Within MACE-MPA-0 (machine-learned potential), ScCoSi [No. 62] (-2.25% uniaxial strain along [100]) is found to have an energy relative to the unstrained cell of 4.167 meV/atom and a uniaxial stress, positive in tension of -4.068 GPa.
Within GFN1-xTB (tight binding), InGa2N3 [No. 156] (+2.25% shear strain between [11-20] and [0001]) is found to have an energy relative to the unstrained cell of 0.745 meV/atom and a shear stress of 0.746 GPa.
ordered Zn0.5Cd0.5Te [No. 160] was studied in PBE+D3(BJ), where its density equals 5.551 g/cm³, its mean distance to the nearest neighbour equals 2.668 Å, its lattice constant a equals 4.456 Å, its lattice constant c equals 22.60 Å and its mean distance from the Zn site to its 4 nearest neighbours equals 2.739 Å.
CrVAs2Cl2 [No. 187] (+1% uniaxial strain along [11-20], other dimensions held) was studied in rev-vdW-DF2 (remark: doubtful), where its density of states within about 0.4 eV of the Fermi level equals 0.564 states/eV per atom, its largest spin moment on one atom equals 0.710 μB and its energy relative to the unstrained cell equals -3.955 meV/atom.
Li2NbBiO6 [No. 146] (+1.5% biaxial strain in the (0001) plane) was studied in DFT (PBEsol), where its calculated band gap equals 1.5 eV.
Pt was studied in rVV10, where its volume equals 16 Å³ per atom. In the lab, it shows a volume of 15.09 Å³/atom (diffraction).
SnCSi [No. 12] was studied in DFT (PBEsol), where its density of states within about 0.2 eV of the Fermi level equals 0.108 states/eV per atom.
Within DFT (PBEsol), FePt3 [P4/mmm] (+1.5% biaxial strain in the (001) plane) is found to have a strain normal to the (001) plane of -1.838 %.
1T-TiSe2 (-2.4% biaxial strain in the (0001) plane) was studied in PBE+D3(BJ), where its strain normal to the (0001) plane equals 1.425 %.
Sr2PbTiO6 [Amm2] was studied in DFT-LDA (remark: doubtful), where its hole mass (harmonic mean over directions) equals 0.951 m_e.
Within r²SCAN+rVV10, In2ScAlN4 [No. 8] (-2% uniaxial strain along [100]) is found to have a hole mass (harmonic mean over directions) of 1.206 m_e, an energy relative to the unstrained cell of 3.194 meV/atom and a uniaxial stress, positive in tension of -3.571 GPa.
Ni3Cu3Sn2 [No. 160] (at 5 GPa) was studied in DFT (PBE), where its density of states within about 0.2 eV of the Fermi level equals 0.440 states/eV per atom.